Relaxed structures from a DFT study of interstitial Mn in ZrSiO4 (I41/amd)

They can include metastable forms and reference structures, such as a clean host or a free molecule. Learned potentials proposed many of the starting structures, and made any amorphous part.

A periodic cell (MnO64Si16Zr16, charge +3, atomic moments summing to 3.8 μB), relaxed in r2SCAN with forces of up to 0.45 eV/Å left:
97
Lattice="6.6226 -6.6226 5.988 6.6226 6.6226 5.988 -6.6226 -6.6226 5.988" pbc="T T T"
Mn 1.665 0.198 1.537
O 1.239 -1.551 2.648
O -1.213 -1.723 2.657
Si -0.002 -1.641 3.743
Zr 3.412 1.699 3.796
O 3.329 -0.447 4.127
O 3.343 -2.89 4.197
O 0.054 -2.865 4.796
O -0.015 -0.403 4.792
Zr 0.038 -4.964 5.222
Si 3.315 -1.635 5.252
O -2.061 -4.877 5.577
O 2.082 1.646 5.596
O 2.096 -4.973 5.683
O 4.52 -4.993 5.668
O 4.529 1.674 5.674
O -4.567 -5.043 5.894
O 2.088 -1.642 6.31
O 4.534 -1.625 6.317
Si -3.16 -4.831 6.708
Zr 0 -1.661 6.745
Zr 6.617 -1.637 6.744
Si 3.276 1.658 6.717
Zr 6.447 4.793 6.68
Si 3.309 -4.963 6.761
O 6.479 -3.736 7.12
O -0.028 -6.187 7.151
O 6.461 -6.206 7.215
O -0.002 -3.749 7.16
O 6.629 0.42 7.157
O 6.671 2.836 7.155
O -3.141 -6.179 7.752
O 3.349 -6.178 7.836
O 3.324 -3.744 7.835
O 3.279 0.444 7.794
O 3.272 2.881 7.787
O -3.172 -3.726 7.854
Si 0.013 -4.971 8.224
Si 6.451 -4.86 8.238
Zr 3.301 -1.65 8.238
Si 6.638 1.619 8.238
Zr -3.141 -8.459 8.314
Zr 3.289 -8.268 8.261
O -1.166 -8.3 8.676
O 1.24 -8.257 8.655
O 5.385 -1.681 8.68
O 7.829 -1.691 8.653
O -1.229 -1.644 8.668
O 1.215 -1.639 8.669
O 7.925 -5.125 8.949
O -1.199 -4.993 9.318
O 1.222 -4.98 9.305
O 7.848 1.631 9.316
O 5.405 1.656 9.273
O 5.402 -4.886 9.412
Si 0.057 -8.28 9.748
Si 6.616 -1.678 9.737
Si -0.008 -1.642 9.731
Zr 3.341 1.668 9.656
Zr 3.272 -4.954 9.767
Zr 9.918 1.612 9.762
O 3.27 -9.515 10.169
O 3.323 -7.057 10.164
O 3.21 -2.85 10.22
O 9.889 -2.882 10.166
O 3.34 -0.394 10.176
O 9.91 -0.445 10.161
O 0.035 -9.504 10.802
O 0.016 -7.066 10.81
O -0.017 -2.89 10.796
O 6.672 -2.917 10.797
O 6.602 -0.456 10.81
O -0.031 -0.449 10.845
Zr -0.07 -11.554 11.172
Si 3.312 -8.28 11.234
Zr 0.013 -5.011 11.217
Si 9.873 -1.658 11.225
Si 3.303 -1.605 11.247
Zr 6.565 -4.978 11.339
O 2.075 -4.993 11.661
O 4.513 -4.963 11.699
O 2.097 -8.302 12.316
O 4.541 -8.283 12.293
O 4.509 -1.721 12.331
O 11.095 -1.681 12.296
O 8.688 -1.634 12.316
O 2.059 -1.417 12.358
Si 3.282 -5.002 12.74
Zr 6.64 -1.65 12.715
O 6.631 -6.182 13.175
O 6.639 -3.748 13.181
O 3.297 -6.197 13.821
O 3.249 -3.779 13.813
Zr 3.313 -8.253 14.22
Si 6.635 -4.969 14.252
O 5.391 -4.952 15.298
O 7.838 -4.978 15.351

A periodic cell (MnO64Si16Zr16, charge +1, atomic moments summing to 3.8 μB), relaxed in r2SCAN with forces of up to 0.20 eV/Å left:
97
Lattice="6.6226 -6.6226 5.988 6.6226 6.6226 5.988 -6.6226 -6.6226 5.988" pbc="T T T"
Mn 1.657 0.041 1.508
O -1.232 -1.701 2.689
O 1.222 -1.668 2.683
Si -0.014 -1.663 3.759
Zr 3.365 1.695 3.782
O 3.337 -2.872 4.2
O 3.305 -0.425 4.152
O 0.026 -2.871 4.831
O -0.018 -0.42 4.804
Zr 0.03 -4.959 5.239
Si 3.31 -1.63 5.251
O -2.051 -4.852 5.609
O 2.091 1.661 5.642
O 2.09 -4.965 5.68
O 4.513 -4.938 5.653
O 4.526 1.666 5.679
O -4.52 -5.031 5.8
O 2.088 -1.634 6.318
O 4.533 -1.617 6.318
Si 3.309 -4.953 6.75
Si -3.179 -4.859 6.737
Zr 6.624 -1.622 6.744
Si 3.294 1.664 6.741
Zr 6.512 4.876 6.717
Zr -0.001 -1.645 6.753
O -0.017 -6.169 7.169
O 6.35 -6.124 7.2
O 0 -3.73 7.181
O 6.578 -3.699 7.153
O 6.63 0.433 7.168
O 6.621 2.843 7.156
O 3.328 -6.17 7.824
O -3.037 -6.124 7.794
O -3.265 -3.699 7.842
O 3.312 -3.731 7.814
O 3.294 0.449 7.818
O 3.287 2.882 7.814
Si 0.003 -4.953 8.244
Zr 3.311 -1.648 8.241
Si 6.626 1.642 8.243
Zr -3.201 -8.37 8.275
Zr 3.303 -8.266 8.25
Si 6.491 -4.86 8.258
O -1.162 -8.284 8.672
O 1.249 -8.248 8.67
O 5.396 -1.652 8.675
O -1.222 -1.617 8.677
O 1.222 -1.633 8.676
O 7.837 -1.643 8.667
O 7.831 -5.031 9.196
O 1.222 -4.965 9.313
O -1.202 -4.938 9.34
O 5.401 1.653 9.297
O 7.844 1.658 9.315
O 5.363 -4.853 9.385
Si 0.044 -8.263 9.748
Si 0.001 -1.63 9.744
Si 6.62 -1.649 9.742
Zr 3.323 1.664 9.72
Zr 9.928 1.658 9.745
Zr 3.283 -4.959 9.756
O 3.276 -9.5 10.176
O 3.326 -7.051 10.168
O 3.285 -2.87 10.162
O 9.9 -2.862 10.17
O 3.33 -0.419 10.19
O 9.921 -0.422 10.17
O 0.033 -9.486 10.81
O 0.012 -7.044 10.813
O -0.026 -2.873 10.794
O 6.658 -2.878 10.806
O 0.007 -0.424 10.843
O 6.609 -0.429 10.814
Zr -0.052 -11.55 11.213
Si 3.313 -8.271 11.24
Zr 0.007 -4.964 11.234
Si 3.325 -1.662 11.234
Si 9.889 -1.641 11.235
Zr 6.606 -4.96 11.265
O 2.09 -4.964 11.668
O 4.532 -4.969 11.685
O 2.095 -8.266 12.315
O 4.538 -8.276 12.306
O 2.088 -1.669 12.31
O 4.544 -1.7 12.304
O 11.095 -1.662 12.31
O 8.685 -1.626 12.312
Si 3.308 -4.98 12.74
Zr 6.63 -1.643 12.733
O 6.64 -6.174 13.164
O 6.647 -3.739 13.168
O 3.302 -6.191 13.813
O 3.312 -3.779 13.826
Zr 3.311 -8.242 14.236
Si 6.638 -4.958 14.24
O 5.408 -4.957 15.304
O 7.842 -4.962 15.339

A periodic cell (MnO64Si16Zr16, charge -1), relaxed in r2SCAN with forces of up to 0.25 eV/Å left:
97
Lattice="6.6226 -6.6226 5.988 6.6226 6.6226 5.988 -6.6226 -6.6226 5.988" pbc="T T T"
Mn 1.782 0.128 1.661
O 1.222 -1.724 2.713
O -1.199 -1.635 2.651
Zr 3.358 1.595 3.68
Si -0.018 -1.687 3.761
O 3.334 -2.914 4.227
O 3.359 -0.467 4.254
O -0.041 -2.899 4.834
O -0.012 -0.454 4.814
Zr -0.1 -4.993 5.27
Si 3.321 -1.694 5.292
O 2.059 1.623 5.647
O -2.2 -5.024 5.658
O 2.054 -4.976 5.688
O 4.512 -4.959 5.67
O 4.526 1.657 5.668
O 2.076 -1.689 6.331
O 4.531 -1.675 6.37
Si -3.565 -4.995 6.68
Si 3.291 -4.951 6.74
Zr 6.626 -1.646 6.729
Si 3.286 1.647 6.712
Zr 6.61 4.937 6.739
Zr -0.013 -1.674 6.753
O -0.004 -6.199 7.187
O 6.45 -6.173 7.176
O -0.033 -3.761 7.167
O 6.571 -3.712 7.162
O 6.609 0.425 7.175
O 6.609 2.853 7.174
O 3.318 -6.168 7.819
O -3.301 -3.764 7.8
O 3.298 -3.736 7.829
O 3.296 0.429 7.784
O 3.288 2.881 7.773
O -2.906 -6.231 7.912
Zr 3.337 -8.253 8.218
Si -0.004 -4.97 8.247
Si 6.541 -4.911 8.225
Zr -3.235 -8.303 8.315
Zr 3.301 -1.633 8.26
Si 6.617 1.641 8.252
O 7.831 -1.657 8.642
O -1.14 -8.308 8.65
O 1.273 -8.286 8.687
O -1.223 -1.67 8.685
O 1.208 -1.651 8.654
O 5.39 -1.66 8.7
O 7.834 -5.109 9.205
O 1.232 -4.967 9.301
O 5.385 -4.9 9.344
O 5.393 1.648 9.313
O 7.824 1.633 9.329
O -1.169 -4.905 9.367
Si 0.042 -8.277 9.742
Si 0.006 -1.651 9.743
Si 6.631 -1.67 9.739
Zr 3.291 1.733 9.711
Zr 3.286 -4.938 9.757
Zr 9.913 1.63 9.751
O 3.47 -9.4 10.064
O 9.907 -2.904 10.149
O 3.319 -7.002 10.175
O 3.245 -2.841 10.198
O 9.92 -0.46 10.156
O 3.287 -0.399 10.159
O -0.046 -9.484 10.81
O 0.016 -7.048 10.804
O 0.047 -2.868 10.818
O 6.685 -2.913 10.781
O 6.625 -0.46 10.821
O 0.021 -0.432 10.814
Zr 0.043 -11.577 11.21
Si 3.336 -8.256 11.21
Zr -0.011 -4.961 11.242
Si 9.918 -1.685 11.216
Si 3.331 -1.599 11.248
Zr 6.604 -4.992 11.252
O 2.106 -11.061 11.377
O 2.079 -4.965 11.672
O 4.518 -4.959 11.671
O 2.093 -8.289 12.259
O 4.535 -8.274 12.306
O 4.573 -1.708 12.272
O 8.707 -1.658 12.3
O 11.14 -1.674 12.283
O 2.121 -1.523 12.36
Si 3.3 -4.99 12.747
Zr 6.628 -1.67 12.74
O 6.56 -6.206 13.136
O 6.614 -3.766 13.143
O 3.297 -6.225 13.796
O 3.295 -3.789 13.827
Zr 3.311 -8.34 14.211
Si 6.584 -4.99 14.211
O 7.822 -5.025 15.236
O 5.39 -4.978 15.307

A periodic cell (MnO64Si16Zr16, charge -1, atomic moments summing to 2 μB), relaxed in r2SCAN with forces of up to 0.18 eV/Å left:
97
Lattice="6.6226 -6.6226 5.988 6.6226 6.6226 5.988 -6.6226 -6.6226 5.988" pbc="T T T"
O -1.205 -1.657 2.666
O 1.231 -1.711 2.709
Zr 3.362 1.639 3.744
Si -0.011 -1.675 3.76
O 3.336 -2.911 4.218
O 3.281 -0.457 4.221
O -0.027 -2.888 4.835
O -0.001 -0.441 4.809
Zr -0.09 -4.975 5.274
Si 3.302 -1.679 5.274
O -4.547 -4.548 5.43
O -2.189 -5.012 5.675
O 2.055 -4.975 5.681
O 4.51 -4.975 5.66
O 2.076 1.641 5.685
O 4.53 1.638 5.674
O 2.075 -1.688 6.333
O 4.526 -1.647 6.337
Si -3.524 -4.998 6.716
Si 3.292 -4.961 6.733
Zr -0.011 -1.657 6.747
Zr 6.62 -1.648 6.733
Si 3.302 1.646 6.739
Zr 6.6 4.906 6.727
O 6.58 -3.711 7.146
O -0.005 -6.185 7.185
O 6.492 -6.164 7.187
O -0.036 -3.746 7.175
O 6.62 0.416 7.181
O 6.593 2.831 7.168
Mn -4.844 -6.58 7.526
O 3.307 -6.174 7.814
O -3.295 -3.758 7.818
O 3.307 -3.739 7.805
O 3.306 0.428 7.809
O 3.317 2.881 7.792
O -2.962 -6.222 7.956
Zr 3.338 -8.261 8.224
Si 6.623 -4.893 8.244
Zr 3.305 -1.647 8.25
Zr -3.22 -8.368 8.284
Si 0 -4.96 8.25
Si 6.611 1.633 8.255
O -1.145 -8.289 8.655
O 1.269 -8.276 8.678
O 1.212 -1.659 8.659
O 7.834 -1.671 8.659
O -1.222 -1.636 8.677
O 5.396 -1.641 8.677
O 1.238 -4.958 9.3
O 5.395 -4.924 9.313
O 5.393 1.645 9.325
O 7.827 1.649 9.322
O -1.174 -4.925 9.366
O 7.811 -4.894 9.373
Si 0.045 -8.263 9.737
Zr 3.315 -4.952 9.733
Si 6.62 -1.65 9.739
Si 0.004 -1.642 9.74
Zr 9.904 1.624 9.743
Zr 3.289 1.706 9.729
O 3.418 -9.428 10.088
O 3.318 -7.022 10.171
O 3.316 -2.864 10.151
O 9.934 -2.888 10.164
O 9.908 -0.451 10.154
O 3.273 -0.425 10.17
O -0.041 -9.475 10.799
O 0.025 -7.043 10.806
O -0.005 -2.875 10.796
O 6.62 -2.863 10.815
O 0.045 -0.421 10.812
O 6.623 -0.429 10.81
Zr -0.003 -11.55 11.178
Si 3.328 -8.266 11.216
Zr 0.004 -4.958 11.241
Zr 6.613 -4.959 11.234
Si 9.913 -1.665 11.226
Si 3.327 -1.648 11.235
O 2.084 -4.963 11.664
O 4.521 -4.979 11.652
O 2.09 -8.298 12.27
O 4.533 -8.28 12.303
O 2.105 -1.738 12.308
O 4.557 -1.684 12.287
O 8.695 -1.66 12.297
O 11.125 -1.642 12.294
Si 3.307 -5.01 12.73
Zr 6.624 -1.653 12.731
O 6.578 -6.197 13.137
O 6.596 -3.75 13.144
O 3.289 -6.239 13.785
O 3.336 -3.822 13.827
Zr 3.311 -8.334 14.217
Si 6.587 -4.977 14.202
O 7.821 -4.988 15.234
O 5.387 -4.98 15.298

A periodic cell (MnO64Si16Zr16, charge -3), relaxed in r2SCAN with forces of up to 0.17 eV/Å left:
97
Lattice="6.6226 -6.6226 5.988 6.6226 6.6226 5.988 -6.6226 -6.6226 5.988" pbc="T T T"
Mn 1.652 0.103 1.503
O 1.228 -1.68 2.671
O -1.204 -1.643 2.653
Zr 3.165 1.584 3.614
Si -0.003 -1.628 3.738
O 3.317 -2.911 4.206
O 3.308 -0.48 4.215
O -0.009 -2.858 4.809
O 0.039 -0.42 4.817
Zr -0.086 -4.959 5.263
Si 3.316 -1.693 5.272
O 4.515 -4.957 5.643
O -2.196 -5.038 5.654
O 2.064 -4.963 5.695
O 2.067 1.55 5.724
O 4.539 1.616 5.671
O 2.092 -1.695 6.335
O 4.532 -1.675 6.343
Si -3.611 -4.998 6.65
Si 3.322 -4.962 6.728
Zr -0.005 -1.644 6.726
Si 3.323 1.615 6.724
Zr 6.571 4.941 6.692
Zr 6.629 -1.731 6.755
O 6.327 -6.238 7.123
O -0.002 -6.184 7.18
O -0.037 -3.75 7.161
O 6.627 -3.758 7.218
O 6.633 0.389 7.188
O 6.603 2.827 7.153
O 3.31 -6.184 7.803
O -3.322 -3.761 7.766
O 3.347 -3.751 7.823
O 3.358 0.409 7.812
O 3.309 2.864 7.776
O -3.022 -6.239 7.867
Zr 3.338 -8.263 8.207
Si 6.638 1.626 8.238
Zr -3.264 -8.308 8.286
Si -0.011 -4.962 8.255
Si 6.918 -4.995 8.333
Zr 3.31 -1.648 8.254
O -1.225 -1.678 8.637
O 1.214 -1.692 8.647
O -1.164 -8.307 8.679
O 1.26 -8.31 8.697
O 7.827 -1.66 8.701
O 5.39 -1.646 8.684
O -1.207 -4.957 9.338
O 1.247 -4.963 9.286
O 5.505 -5.038 9.332
O 5.414 1.66 9.31
O 7.848 1.659 9.315
O 7.769 -4.31 9.619
Zr 3.397 -4.958 9.72
Si -0.011 -1.692 9.71
Zr 9.96 1.625 9.748
Zr 3.308 1.732 9.713
Si 0.033 -8.319 9.766
Si 6.596 -1.639 9.767
O 3.502 -9.386 10.04
O 9.978 -2.898 10.137
O 3.303 -7.01 10.166
O 3.317 -2.856 10.172
O 9.905 -0.461 10.156
O 3.268 -0.419 10.163
O -0.045 -9.523 10.834
O 0.023 -7.083 10.814
O -0.01 -2.912 10.773
O -0.007 -0.479 10.767
O 6.627 -0.387 10.803
O 6.424 -2.763 10.928
Si 3.333 -8.262 11.202
Zr -0.026 -4.996 11.216
Si 9.896 -1.695 11.206
Si 3.309 -1.626 11.243
Zr 6.618 -4.891 11.26
Zr 0.15 -11.668 11.377
O 2.166 -10.928 11.353
O 2.081 -4.964 11.655
O 4.515 -4.963 11.66
O 2.101 -8.283 12.267
O 4.539 -8.273 12.284
O 2.08 -1.68 12.312
O 8.668 -1.688 12.273
O 11.093 -1.682 12.292
O 4.511 -1.639 12.327
Si 3.292 -4.997 12.732
Zr 6.592 -1.641 12.761
O 6.574 -6.214 13.156
O 6.625 -3.757 13.194
O 3.292 -6.235 13.781
O 3.324 -3.793 13.814
Zr 3.301 -8.352 14.213
Si 6.605 -5.008 14.243
O 7.86 -5.07 15.246
O 5.386 -5.004 15.291

A periodic cell (MnO64Si16Zr16, charge +5, atomic moments summing to 2 μB), relaxed in r2SCAN with forces of up to 0.35 eV/Å left:
97
Lattice="6.6226 -6.6226 5.988 6.6226 6.6226 5.988 -6.6226 -6.6226 5.988" pbc="T T T"
O -1.213 -1.721 2.632
O 1.265 -1.347 2.603
Si 0.003 -1.574 3.714
Zr 3.414 1.687 3.706
O 3.335 -2.865 4.192
O 3.375 -0.409 4.208
O 0.063 -2.832 4.739
O -0.008 -0.374 4.801
Zr 0.011 -4.971 5.214
Si 3.321 -1.631 5.27
O -2.107 -5.133 5.602
O 2.077 1.703 5.568
O 4.53 1.76 5.645
O 4.487 -4.968 5.656
O 2.069 -4.943 5.672
O -4.668 -5.165 6.069
Si -3.274 -4.275 6.281
O 2.087 -1.656 6.314
O 4.533 -1.662 6.337
Zr 6.461 4.833 6.642
Si 3.279 -4.936 6.743
Zr 0.01 -1.643 6.737
Si 3.278 1.712 6.678
Zr 6.6 -1.617 6.763
O -0.048 -3.751 7.114
O 6.446 -3.725 7.125
O 6.567 0.452 7.149
O 0.031 -6.2 7.153
O 6.468 -6.21 7.166
O 6.722 2.881 7.151
Mn -4.875 -6.397 7.455
O -3.2 -3.655 7.74
O 3.294 0.452 7.723
O 3.338 -6.161 7.809
O 3.28 2.893 7.835
O -3.193 -6.313 7.882
O 3.312 -3.751 7.851
Zr 3.305 -8.201 8.118
Si 0.006 -4.965 8.2
Si 6.452 -4.89 8.206
Zr 3.296 -1.686 8.216
Si 6.645 1.658 8.219
Zr -3.09 -8.412 8.349
O 1.217 -1.648 8.649
O -1.113 -8.309 8.679
O 1.308 -8.326 8.672
O 5.367 -1.67 8.689
O 7.814 -1.68 8.664
O -1.225 -1.648 8.659
O 7.966 -5.155 8.839
O -1.2 -4.972 9.294
O 1.226 -4.962 9.281
O 7.837 1.622 9.312
O 5.401 1.713 9.258
O 5.42 -4.923 9.403
Zr 3.375 1.509 9.565
Si 6.602 -1.673 9.741
Si -0.004 -1.639 9.716
Zr 9.9 1.649 9.746
Si 0.108 -8.286 9.756
Zr 3.273 -4.963 9.77
O 3.332 -7.251 10.075
O 9.883 -2.873 10.107
O 3.32 -0.455 10.105
O 3.202 -2.883 10.249
O 9.908 -0.418 10.155
O 0.095 -9.494 10.833
O 0.025 -7.054 10.796
O 0.007 -2.877 10.786
O 6.65 -2.912 10.8
O -0.043 -0.431 10.809
O 6.591 -0.448 10.807
O 3.176 -9.859 10.9
Zr -0.125 -11.548 11.184
Zr 0.005 -4.999 11.2
Si 9.87 -1.661 11.174
Si 3.313 -1.613 11.247
Si 3.288 -8.233 11.335
Zr 6.558 -4.96 11.357
O 2.078 -5.056 11.637
O 4.494 -4.981 11.687
O 11.096 -1.68 12.243
O 4.553 -8.174 12.325
O 4.516 -1.717 12.325
O 8.692 -1.631 12.276
O 2.05 -1.334 12.325
O 2.076 -8.1 12.385
Si 3.266 -4.975 12.739
Zr 6.632 -1.644 12.711
O 6.651 -6.17 13.195
O 6.651 -3.741 13.185
O 3.2 -3.726 13.777
O 3.323 -6.141 13.851
Zr 3.307 -8.191 14.255
Si 6.653 -4.952 14.271
O 5.395 -4.905 15.301
O 7.864 -4.972 15.376

A periodic cell (MnO64Si16Zr16, charge +5, atomic moments summing to 3.8 μB), relaxed in r2SCAN with forces of up to 0.45 eV/Å left:
97
Lattice="6.6226 -6.6226 5.988 6.6226 6.6226 5.988 -6.6226 -6.6226 5.988" pbc="T T T"
Mn 1.653 0.153 1.503
O -1.188 -1.71 2.643
O 1.274 -1.365 2.628
Si 0.003 -1.581 3.738
Zr 3.427 1.689 3.799
O 3.336 -2.893 4.204
O 3.363 -0.449 4.152
O 0.11 -2.839 4.747
O -0.019 -0.374 4.814
Zr 0.029 -4.953 5.211
Si 3.324 -1.643 5.265
O -2.119 -4.889 5.556
O 2.079 1.647 5.575
O 2.077 -4.976 5.689
O 4.498 -4.999 5.668
O 4.539 1.688 5.666
O -4.647 -5.201 6.124
O 2.094 -1.638 6.318
O 4.541 -1.647 6.329
Zr 6.4 4.783 6.636
Zr 0.005 -1.653 6.742
Si 3.277 1.663 6.691
Si 3.29 -4.963 6.765
Si -3.139 -4.88 6.754
Zr 6.62 -1.643 6.753
O -0.05 -6.177 7.142
O -0.011 -3.744 7.141
O 6.456 -3.749 7.118
O 6.455 -6.233 7.201
O 6.628 0.423 7.153
O 6.706 2.853 7.154
O -3.147 -6.234 7.78
O 3.356 -6.178 7.839
O 3.318 -3.745 7.842
O 3.286 0.448 7.769
O 3.272 2.884 7.766
O -3.149 -3.75 7.864
Si 0.017 -4.963 8.216
Si 6.447 -4.88 8.227
Zr 3.302 -1.654 8.239
Si 6.659 1.628 8.225
Zr -3.094 -8.463 8.344
Zr 3.291 -8.259 8.255
O -1.142 -8.311 8.684
O 1.254 -8.242 8.657
O 5.379 -1.677 8.689
O 7.825 -1.698 8.654
O -1.233 -1.648 8.652
O 1.213 -1.637 8.665
O 7.955 -5.2 8.858
O -1.192 -5 9.312
O 1.231 -4.976 9.292
O 7.853 1.621 9.317
O 5.421 1.677 9.259
O 5.428 -4.891 9.426
Zr 3.375 1.669 9.598
Si 6.614 -1.672 9.741
Si -0.017 -1.642 9.718
Si 0.079 -8.284 9.758
Zr 3.28 -4.954 9.77
Zr 9.909 1.605 9.761
O 3.257 -9.53 10.162
O 3.337 -7.065 10.165
O 9.872 -2.889 10.159
O 3.196 -2.837 10.234
O 3.327 -0.374 10.168
O 9.905 -0.449 10.151
O 0.057 -9.512 10.809
O 0.025 -7.07 10.818
O -0.029 -2.894 10.778
O 6.672 -2.908 10.808
O -0.057 -0.449 10.83
O 6.594 -0.443 10.806
Zr -0.119 -11.556 11.184
Si 3.316 -8.294 11.229
Zr 0.021 -5.016 11.207
Si 9.85 -1.662 11.212
Si 3.303 -1.58 11.244
Zr 6.552 -4.955 11.375
O 2.077 -5 11.653
O 4.507 -4.943 11.711
O 2.104 -8.32 12.316
O 4.551 -8.302 12.28
O 4.495 -1.71 12.338
O 11.071 -1.688 12.286
O 8.675 -1.621 12.312
O 2.031 -1.364 12.353
Si 3.271 -4.994 12.746
Zr 6.638 -1.637 12.715
O 6.643 -6.175 13.201
O 6.659 -3.739 13.204
O 3.302 -6.2 13.816
O 3.222 -3.769 13.816
Zr 3.31 -8.264 14.214
Si 6.652 -4.96 14.279
O 5.39 -4.934 15.304
O 7.85 -4.976 15.395

A periodic cell (MnO64Si16Zr16, charge -2, atomic moments summing to 1.1 μB), relaxed in r2SCAN with forces of up to 0.27 eV/Å left:
97
Lattice="6.6226 -6.6226 5.988 6.6226 6.6226 5.988 -6.6226 -6.6226 5.988" pbc="T T T"
Mn 1.651 0.058 1.5
O 1.228 -1.71 2.678
O -1.206 -1.641 2.653
Si -0.007 -1.643 3.742
Zr 3.273 1.638 3.723
O 3.322 -2.901 4.203
O 3.273 -0.461 4.219
O -0.026 -2.867 4.817
O 0.045 -0.428 4.812
Zr -0.102 -4.962 5.274
Si 3.307 -1.681 5.272
O 4.496 -4.949 5.633
O -2.22 -5.044 5.689
O 2.051 -4.961 5.691
O 2.087 1.588 5.73
O 4.536 1.631 5.664
O 2.088 -1.699 6.338
O 4.531 -1.662 6.334
Si -3.62 -4.992 6.692
Si 3.304 -4.959 6.727
Zr -0.004 -1.645 6.73
Si 3.331 1.627 6.747
Zr 6.561 4.906 6.692
Zr 6.625 -1.722 6.755
O 6.386 -6.234 7.042
O -0.006 -6.183 7.184
O 6.628 -3.763 7.18
O -0.039 -3.748 7.166
O 6.628 0.39 7.19
O 6.585 2.816 7.159
O 3.313 -6.183 7.797
O -3.322 -3.763 7.804
O 3.347 -3.748 7.816
O 3.356 0.416 7.821
O 3.325 2.873 7.793
O -3.087 -6.233 7.939
Zr 3.333 -8.263 8.223
Si 6.621 1.619 8.25
Zr -3.256 -8.339 8.286
Si 0.005 -4.959 8.255
Si 6.923 -4.995 8.288
Zr 3.31 -1.648 8.251
O -1.224 -1.663 8.647
O 1.218 -1.7 8.644
O -1.17 -8.285 8.673
O 1.256 -8.301 8.689
O 7.833 -1.671 8.699
O 5.394 -1.646 8.677
O -1.189 -4.951 9.347
O 1.257 -4.962 9.29
O 5.527 -5.045 9.295
O 5.401 1.651 9.327
O 7.839 1.659 9.315
O 7.823 -4.407 9.591
Zr 3.411 -4.961 9.709
Si 0 -1.683 9.71
Zr 9.924 1.628 9.74
Zr 3.293 1.718 9.735
Si 0.03 -8.293 9.753
Si 6.6 -1.64 9.761
O 3.47 -9.404 10.065
O 3.307 -7.015 10.166
O 3.334 -2.866 10.163
O 9.993 -2.88 10.156
O 3.262 -0.427 10.168
O 9.902 -0.447 10.157
O -0.065 -9.504 10.813
O 0.027 -7.07 10.813
O -0.017 -2.904 10.778
O 0.035 -0.463 10.763
O 6.622 -0.393 10.805
O 6.461 -2.783 10.903
Si 3.329 -8.262 11.209
Zr 0.009 -4.995 11.227
Zr 6.633 -4.907 11.238
Si 9.899 -1.67 11.218
Si 3.313 -1.642 11.239
Zr 0.04 -11.61 11.262
O 2.109 -11.019 11.378
O 4.528 -4.97 11.644
O 2.092 -4.962 11.656
O 2.096 -8.293 12.271
O 4.536 -8.271 12.292
O 2.078 -1.711 12.301
O 8.673 -1.678 12.281
O 11.099 -1.663 12.298
O 4.513 -1.639 12.327
Si 3.31 -5.003 12.722
Zr 6.595 -1.642 12.748
O 6.575 -6.207 13.149
O 6.606 -3.749 13.178
O 3.3 -6.233 13.78
O 3.345 -3.805 13.813
Zr 3.306 -8.342 14.212
Si 6.599 -4.996 14.223
O 7.844 -5.036 15.24
O 5.395 -4.993 15.306

A periodic cell (MnO64Si16Zr16, charge +2, atomic moments summing to 4.7 μB), relaxed in r2SCAN with forces of up to 0.36 eV/Å left:
97
Lattice="6.6226 -6.6226 5.988 6.6226 6.6226 5.988 -6.6226 -6.6226 5.988" pbc="T T T"
Mn 1.654 0.117 1.503
O 1.227 -1.588 2.648
O -1.223 -1.726 2.661
Si -0.009 -1.653 3.741
Zr 3.37 1.687 3.78
O 3.321 -0.451 4.128
O 3.334 -2.885 4.185
O 0.049 -2.871 4.801
O -0.03 -0.42 4.792
Zr 0.034 -4.963 5.227
Si 3.311 -1.64 5.248
O 4.509 -4.957 5.65
O -2.05 -4.859 5.589
O 2.093 1.642 5.625
O 2.09 -4.977 5.675
O 4.529 1.662 5.674
O -4.53 -5.046 5.835
O 2.087 -1.641 6.308
O 4.534 -1.631 6.311
Si -3.159 -4.858 6.726
Zr 0 -1.652 6.745
Zr 6.622 -1.635 6.743
Si 3.291 1.652 6.732
Zr 6.452 4.811 6.685
Si 3.306 -4.964 6.75
O 6.54 -3.713 7.141
O -0.027 -6.184 7.161
O 6.363 -6.146 7.201
O -0.002 -3.742 7.165
O 6.627 0.426 7.155
O 6.641 2.84 7.154
O 3.333 -6.185 7.82
O -3.056 -6.146 7.78
O -3.233 -3.713 7.841
O 3.31 -3.744 7.817
O 3.291 0.439 7.811
O 3.283 2.874 7.802
Si 0.002 -4.964 8.232
Zr 3.306 -1.656 8.236
Si 6.629 1.625 8.238
Zr -3.145 -8.436 8.293
Zr 3.292 -8.274 8.257
Si 6.465 -4.858 8.256
O -1.165 -8.311 8.676
O 1.241 -8.259 8.659
O 5.391 -1.665 8.673
O 7.834 -1.659 8.658
O -1.227 -1.632 8.671
O 1.22 -1.64 8.673
O 7.837 -5.046 9.147
O -1.202 -4.957 9.331
O 1.218 -4.978 9.306
O 5.401 1.649 9.281
O 7.847 1.643 9.307
O 5.357 -4.859 9.393
Si 0.054 -8.282 9.748
Si 6.618 -1.66 9.736
Si -0.004 -1.64 9.734
Zr 3.325 1.655 9.698
Zr 3.275 -4.963 9.756
Zr 9.923 1.623 9.751
O 3.27 -9.512 10.168
O 3.325 -7.062 10.161
O 3.256 -2.87 10.18
O 9.892 -2.88 10.163
O 3.337 -0.419 10.189
O 9.917 -0.439 10.165
O 0.036 -9.503 10.806
O 0.012 -7.061 10.805
O -0.027 -2.886 10.796
O 6.661 -2.89 10.801
O 6.606 -0.44 10.809
O -0.013 -0.451 10.854
Zr -0.062 -11.558 11.203
Si 3.312 -8.282 11.234
Zr 0.008 -4.999 11.216
Si 3.315 -1.652 11.24
Si 9.876 -1.66 11.222
Zr 6.601 -4.97 11.274
O 2.083 -4.979 11.664
O 4.527 -4.973 11.688
O 2.095 -8.282 12.311
O 4.539 -8.289 12.296
O 4.53 -1.725 12.32
O 11.094 -1.69 12.295
O 2.079 -1.588 12.333
O 8.689 -1.637 12.312
Si 3.301 -4.998 12.733
Zr 6.638 -1.651 12.714
O 6.639 -6.184 13.158
O 6.648 -3.747 13.168
O 3.302 -6.198 13.814
O 3.288 -3.782 13.817
Zr 3.309 -8.256 14.224
Si 6.638 -4.971 14.237
O 5.401 -4.961 15.296
O 7.835 -4.981 15.344
